Q: What does HISS give for CuBS2 (space group I-42d)?
A: The computed energy band gap is 3.2 eV.
In the lab, CuBS2 (I-42d) shows a band gap of 3.61 eV (powder, UV-Vis diffuse reflectance).

Q: What does r²SCAN+D3(BJ) give for As3PTe6 (space group Pm)?
A: The wavenumber of the lowest-lying optical phonon at the Brillouin zone centre (negative if imaginary) is 42.79 cm⁻¹.

Q: What does DFT-HSE06 give for Be2Au (space group Fd-3m)?
A: The volume per atom is 11 Å3/atom.

Task: estimate the DFT-HSE06 result for C54 TiSi2 (-2.4% (001) biaxial strain).
Answer: volume per atom 13 Å3/atom
Experiment gives unstrained TiSi2 (Fddd) a volume of 14.14 Å³/atom (diffraction).

Task: estimate the HISS+SOC result for La2Ni3Ge (space group P-6m2) (-0.5% biaxial strain in the (0001) plane).
Answer: electronic density of states near the Fermi level (within about 0.2 eV) 0.393 states/eV per atom, strain energy per atom 0.469 meV atom⁻¹ and mean in-plane stress (negative in compression) -1.022 GPa

Q: What does DFT-HSE06 give for Sn2C3Si3 (space group Cmm2)?
A: The wavenumber of the lowest-lying optical phonon at the Brillouin zone centre (negative if imaginary) is -147.8 cm⁻¹.

Task: estimate the WC result for Ca2Sc2O5 (space group C2/m).
Answer: formation energy from the elements -3.5 eV/atom

Q: What does PET-OMat-S (machine-learned potential) give for TaCo2As2 (space group P-3m1)?
A: The wavenumber of the lowest-lying optical phonon at the Brillouin zone centre (negative if imaginary) is 108.5 cm⁻¹.